Simulation summary

Crystal & Symmetry & System & Theory & Result & expt. \\
\hline
wurtzite-derived Mg$_2$SbN$_3$ & - & -1.6% uniaxial strain parallel to [001] & DFT-PBEsol & strain-induced change in total energy 1.468 meV atom⁻¹; stress along the uniaxial loading direction (positive for tension) -2.030 GPa & - \\
TiAl3-type VPt$_3$ & - & +1.5% uniaxial strain parallel to [110] & DFT-HSE06 & density of electronic states g(E) within roughly 0.2 eV on either side of the Fermi level 0.594 states/eV per atom; spin polarization near E$_F$ 55.71 %; largest local magnetic moment (spin contribution) 1.926 μB; strain-induced change in total energy 3.067 meV atom⁻¹; stress along the uniaxial loading direction (positive for tension) 4.224 GPa & unstrained VPt3 (phase not stated): ordered moment 1 μB (for V, 1.7 K, atomically ordered) \\
Al$_4$SiGe$_3$P$_4$ & Cm & biaxial ε$_∥$ = +2%, (001) plane & DFT-r2SCAN & mean atomic volume 21.8 Å³ per atom & - \\
B20 nickel monosilicide & - & - & revTPSS & mean atomic volume 11.1 Å³ per atom & NiSi (Pnma): volume 12.09 Å³/atom (diffraction) \\
fergusonite lanthanum niobate & C2/c & -0.8% uniaxial strain parallel to [001] & DFT-r2SCAN & mean atomic volume 13.9 Å³ per atom & unstrained LaNbO4 (C2/c): volume 13.95 Å³/atom (diffraction) \\
weberite-type La$_3$TaO$_7$ & - & -2% uniaxial strain parallel to [010] & DFT-r2SCAN & minimum optical phonon frequency ω$_{min}$ at the Γ point (imaginary modes negative) 41.01 cm⁻¹; average high-frequency dielectric constant 4.503; polarization-averaged long-wavelength refractive index 2.122 & - \\
Zr$_2$HgI$_2$Br$_2$ & C2/m & - & DFT-r2SCAN & theoretical E$_g$ (direct) 0.693 eV & - \\
NaSbO2 & C2/c & - & DFT-HSE06 & theoretical E$_g$ (direct) 2.376 eV & - \\
Rb$_2$Ag$_2$ThO$_4$ & C2/m & constrained to the Rb$_2$Na$_2$ThO$_4$ lattice & DD-r²SCANH & theoretical E$_g$ (direct) 3.633 eV & - \\
H$_4$FeO$_2$Br$_2$ & C2/m & - & DFT-r2SCAN & largest local magnetic moment (spin contribution) 3.493 μB & - \\
Hf$_3$TaC$_4$ & P4/mmm & - & SCAN & enthalpy of formation -1.01 eV per atom & - \\
CsHg$_4$P$_2$As & P4/mmm & - & PBEsol+D3(BJ) & mean atomic volume 24.3 Å³ per atom & - \\
Lu$_4$PAsBiSb & P2/m & - & DFT-r2SCAN & minimum optical phonon frequency ω$_{min}$ at the Γ point (imaginary modes negative) 61.10 cm⁻¹ & - \\
Li$_4$NiZn$_3$ & P4/mmm & - & BEEF-vdW & mean atomic volume 14.2 Å³ per atom & - \\
CaLa2TiO6 & R3 & - & PBE0 & theoretical E$_g$ (direct) 6.079 eV & - \\
Cu$_2$InScO$_4$ & C2/m & - & LC-ωPBE+SOC & theoretical E$_g$ 8.03 eV & - \\